Simulation summary

hexagonal InGaO3 [P63/mmc] by r²SCAN → calculated density 6.667 g cm⁻³, avg. NN distance rNN 1.992 Å, length of lattice vector a 3.329 Å, c 12.07 Å, average distance from the O site to its first coordination shell 2.077 Å [expt.: a = 3.31, c = 12.039 Å (database record of J. Inorg. Nucl. Chem. 30)]
ordered AlP₀.₈Sb₀.₁As₀.₁ [#6] by PBE → calculated density 2.703 g cm⁻³, avg. NN distance rNN 2.398 Å, length of lattice vector a 6.852 Å, b lattice parameter 3.959 Å, c 16.34 Å, lattice angle β of the conventional cell 98.00 deg
HfTa₂V₄N₇ [#12] by PBE → calculated density 10.01 g cm⁻³, avg. NN distance rNN 2.052 Å, length of lattice vector a 9.977 Å, b lattice parameter 3.020 Å, c 9.319 Å, lattice angle β of the conventional cell 95.63 deg
ordered In₀.₅Al₀.₅N [#156] by PBEsol → calculated density 5.460 g cm⁻³, avg. NN distance rNN 1.982 Å, length of lattice vector a 3.319 Å, c 21.66 Å, Al-site bond length averaged over the 4 nearest neighbours 1.962 Å
NaSrIn₃P₄ [#215], under biaxial strain of +2% in the (001) plane by r²SCAN → calculated density 3.785 g cm⁻³, avg. NN distance rNN 2.672 Å, smallest first-neighbour distance of sodium 2.614 Å, longest Na–neighbour distance in the first coordination sphere 2.614 Å, strain component in the direction normal to (001) -2.040 %
Ga₂Te₃ [#9] by LDA → calculated density 5.838 g cm⁻³, avg. NN distance rNN 2.582 Å, length of lattice vector a 12.34 Å, b lattice parameter 7.110 Å, c 7.851 Å, lattice angle β of the conventional cell 120.4 deg [expt.: Ga2Te3 (α, F-43m): density 5.57 g/cm³ (300 K)]
In₄NPSb₂ [#160] by PBEsol → calculated density 5.760 g cm⁻³, avg. NN distance rNN 2.506 Å, length of lattice vector a 4.195 Å, c 42.42 Å, average distance from the In site to its first coordination shell 2.581 Å
Sr₂ZrPbO₆ [#25] by PBE → calculated density 6.182 g cm⁻³, avg. NN distance rNN 2.187 Å, length of lattice vector a 4.199 Å, b lattice parameter 8.417 Å, c 4.329 Å, Pb-site bond length averaged over the 5 nearest neighbours 2.139 Å